Calculations on HfCuSi (Pnma, No. 62) (lattice constants ordered as b < a < c) with r²SCAN yield a lattice constant a of 6.418 Å, a lattice constant b of 3.877 Å and a lattice constant c of 7.222 Å. With PBEsol, we obtain for cubic zinc-blende Al₀.₈₃Sc₀.₁₇N with 4.17% of the cations substituted by In (zero external stress, random alloy modelled by one Al₃₈Sc₈In₂N₄₈ SQS) (remark: not checked against measurements) a lattice constant a of 4.479 Å. Calculations on Al₀.₆₇Sc₀.₃₃N in the flat-layer P6_3/mmc-type hexagonal structure (planarity imposed), cation sites 6.25% occupied by Ge and 2.08% vacant for charge neutrality (zero external stress, random alloy modelled by one Al₂₈Sc₁₆Ge₃N₄₈ SQS) with r²SCAN+rVV10 (remark: not checked against measurements) yield a lattice constant a of 3.436 Å and a lattice constant c of 4.296 Å. With RPBE, we obtain for tantalum trialuminide (TaAl₃) (I4/mmm, No. 139) (D0_22 structure) a lattice constant a of 3.882 Å and a lattice constant c of 8.610 Å. Calculations on Ruddlesden-Popper Sr3Ti2O7 with 2 La for Sr and 2 Al for Ti in 2 formula units (lowest arrangement found, stress-free, space group Cmcm, the ideal Ruddlesden-Popper cell's axes a ≤ b) with r²SCAN+rVV10 (remark: not checked against measurements) yield a lattice constant a of 3.820 Å, a lattice constant b of 3.820 Å, a lattice constant c of 20.220 Å, a volume per formula unit of 147.51 Å³ and a mean bond angle at the anions that join octahedra of 174.2 degrees. With r²SCAN, we obtain for LiZnGe (P-6m2) a lattice constant a of 4.230 Å and a lattice constant c of 9.343 Å. When it is measured, a = 4.277, c = 9.365 Å (diffraction). With LDA, we obtain for the polar Pca2₁ phase of HfO₂ with 6.25 cat.% Ti ((111) film, equibiaxial strain -2%, one SQS realization, cell contents Hf₃₀Ti₂O₆₄) (remark: not checked against measurements) a lattice constant a of 5.125 Å, a lattice constant b of 4.921 Å and a lattice constant c of 4.947 Å. Calculations on HfO₂:(Sc,Nb) in the polar Pca2₁ phase, on 12.5% and 12.5% of cation sites respectively (zero external stress, random alloy modelled by one Hf₂₄Sc₄Nb₄O₆₄ SQS) with r²SCAN (remark: not checked against measurements) yield a lattice constant a of 5.236 Å, a lattice constant b of 5.005 Å and a lattice constant c of 5.043 Å. Calculations on an anatase TiO₂ supercell of 8 formula units with 1 Er substituting for Ti and 1 F for O (most stable configuration found, fully relaxed cell, Cm symmetry, parent anatase axes a ≤ b) with LDA (remark: not checked against measurements) yield a lattice constant a of 3.745 Å, a lattice constant b of 3.784 Å, a lattice constant c of 9.896 Å, a volume per formula unit of 35.05 Å³ and a largest deviation of a cell angle from 90° of 0.6 degrees. With r²SCAN+rVV10, we obtain for a 180° ferroelectric domain wall lying in the (112̄0) plane of wurtzite Al₀.₂₅₀In₀.₇₅₀N (armchair inversion domain wall, one random 240-site supercell) a lattice constant a (of a single domain) of 3.421 Å and a lattice constant c (of a single domain) of 5.531 Å. Calculations on (La, Al) co-substituted perovskite SrTiO₃ (1 La on Sr sites and 1 Al on Ti sites per 4 formula units) (lowest arrangement found, (111) film at -2% biaxial strain, space group P1, pseudocubic axes a ≤ b ≤ c) with r²SCAN+rVV10 (remark: not checked against measurements; for one orientation of the dopants) yield a lattice constant a of 3.819 Å, a lattice constant b of 3.823 Å, a lattice constant c of 3.850 Å, a volume per formula unit of 56.16 Å³, a mean bond angle at the anions that join octahedra of 170.3 degrees and a largest deviation of a cell angle from 90° of 1.4 degrees. With r²SCAN, we obtain for osmium (Os) (P6₃/mmc, No. 194) a lattice constant a of 2.740 Å and a lattice constant c of 4.322 Å. Experimentally, it has a = 2.724 Å. Calculations on zinc blende Al0.75Sc0.25N with Zn on 12.5% of the cation sites and compensating vacancies on 4.17% of the N sites (stress-free, one quasi-random Al30Sc12Zn6N46 cell) with PBEsol (remark: not checked against measurements) yield a lattice constant a of 4.528 Å. With PBEsol, we obtain for Ca+Hf co-substituted AlN in the zinc blende structure (cation site fractions: Ca 4.17%, Hf 4.17%) (zero external stress, random alloy modelled by one Al₄₄Ca₂Hf₂N₄₈ SQS) (remark: not checked against measurements) a lattice constant a of 4.433 Å. Calculations on wurtzite AlN with Ga on 16.7% of the cation sites and La on 16.7% of the cation sites (stress-free, one quasi-random Al32Ga8La8N48 cell) with r²SCAN (remark: not checked against measurements) yield a lattice constant a of 3.262 Å and a lattice constant c of 5.224 Å. With r²SCAN+rVV10, we obtain for wurtzite GaN:O with 12.5% anion-site substitution and 4.17% of cation sites vacant for charge compensation (fully relaxed Ga₄₆N₄₂O₆ supercell) (remark: not checked against measurements) a lattice constant a of 3.175 Å and a lattice constant c of 5.165 Å.